DFT results

Co3Si [P63/mmc, No. 194] was studied in TM, where its atomic volume equals 10.1 Å³ per atom.

Within PET-MAD-S 1.6+D3(BJ) (machine-learned potential), InGaTe3 [Cmc21, No. 36] (+3% [100] uniaxial strain) is found to have an atomic volume of 32.0 Å³ per atom.

MgCu4Sn [F-43m, No. 216] was studied in OFR2, where its atomic volume equals 14.0 Å³ per atom.

pseudocubic Si3P4 [P-43m, No. 215] ((110) plane strained biaxially by -1.5%) was studied in DFT-PBEsol, where its atomic volume equals 17.8 Å³ per atom.

Ca2PtO4 [Cmmm, No. 65] was studied in hybrid DFT (HSE06), where its atomic volume equals 14.4 Å³ per atom.

V-phase Sc2AlSi2 was studied in DFT (LDA), where its atomic volume equals 16.5 Å³ per atom.

Sc2ZrMg [Pmm2] was studied in PET-OMat-S (machine-learned potential), where its atomic volume equals 23.6 Å³ per atom.

Within DFT-PBEsol, Al5Sb3O3 [Pmm2, No. 25] is found to have an atomic volume of 22.5 Å³ per atom.

Within GFN1-xTB (tight binding), Al3P2As [P-4m2, No. 115] (P = 3 GPa) is found to have an atomic volume of 20.6 Å³ per atom.

Within GFN1-xTB (tight binding), B4N3P [Cm, No. 8] is found to have an atomic volume of 7.4 Å³ per atom.

Within SCAN+rVV10, PtNO2F6 [Cmmm, No. 65] (P = 1.5 GPa) is found to have an atomic volume of 11.6 Å³ per atom.

Pd5Hg [Cmmm, No. 65] was studied in hybrid DFT (HSE06), where its atomic volume equals 15.7 Å³ per atom.

Within hybrid DFT (HSE06), ZrNbV4 [F-43m, No. 216] (-1% [111] uniaxial strain) is found to have an atomic volume of 15.5 Å³ per atom.

Mo2CuAl [I4/mmm] was studied in DFT (r2SCAN), where its atomic volume equals 14.4 Å³ per atom.

Within r²SCAN+SOC, Sc3Si2 [P4/mbm, No. 127] is found to have an atomic volume of 19.4 Å³ per atom.

Within DFT (LDA), BaO4 [P2/m, No. 10] is found to have an atomic volume of 14.2 Å³ per atom.

Within MACE-MPA-0 (machine-learned potential), CoAlCu [I4mm] is found to have an atomic volume of 11.8 Å³ per atom.

Within HSEsol+SOC, CaAg3Ga2 [Cmmm, No. 65] is found to have an atomic volume of 19.1 Å³ per atom.

Zn2AuCu [P4/mmm, No. 123] was studied in DFT (LDA), where its atomic volume equals 13.4 Å³ per atom. In the lab, Zn2AuCu (Fm-3m) shows a volume of 14.26 Å³/atom (diffraction).

Within DFT (r2SCAN), Mg2Sc2Ag3Zn [P-4m2, No. 115] is found to have an atomic volume of 18.6 Å³ per atom.

Within hybrid DFT (HSE06), Cd2HgZn3O6 [P3m1, No. 156] is found to have an atomic volume of 14.3 Å³ per atom.

LuAlB2O6 [R-3, No. 148] was studied in MACE-MPA-0 (machine-learned potential), where its atomic volume equals 9.5 Å³ per atom.

ScBiO3 [Cc, No. 9] ((100) plane strained biaxially by -1.5%) was studied in DFT (r2SCAN), where its atomic volume equals 13.5 Å³ per atom. In the lab, unstrained ScBiO3 (C2) shows a volume of 13.73 Å³/atom (diffraction).

ScSeF [C2/m, No. 12] ((001) plane strained biaxially by +1.5%) was studied in r²SCAN+D3(BJ), where its atomic volume equals 18.0 Å³ per atom.

Within DFT (r2SCAN), CuNi2InSb [P3m1, No. 156] is found to have an atomic volume of 15.8 Å³ per atom.

Within MACE-MPA-0 (machine-learned potential), PdPtNi2GeSi [P4mm, No. 99] is found to have an atomic volume of 13.4 Å³ per atom.

V6Pd2CuAu [Amm2, No. 38] was studied in r²SCAN+SOC, where its atomic volume equals 13.8 Å³ per atom.

Within DFT-PBEsol, CdHe2TiF6 [Fm-3m, No. 225] is found to have an atomic volume of 13.7 Å³ per atom.

ordered Hf0.5Zr1.5Ni [P4mm, No. 99] was studied in AM05, where its atomic volume equals 17.8 Å³ per atom.

Within PBE0, ferruccite (NaBF4) [Cmcm] (at 3 GPa) is found to have an atomic volume of 11.2 Å³ per atom. In experiments on NaBF4 (Cmcm) at ambient pressure, the volume is 12.11 Å³/atom (diffraction).

Al2SSe2 [Imm2] was studied in PET-OMAD-S (machine-learned potential), where its atomic volume equals 23.6 Å³ per atom.

Within PET-OMat-S (machine-learned potential), CaCN2 [R-3m] is found to have an atomic volume of 14.9 Å³ per atom. In the lab, it shows a volume of 14.54 Å³/atom (diffraction).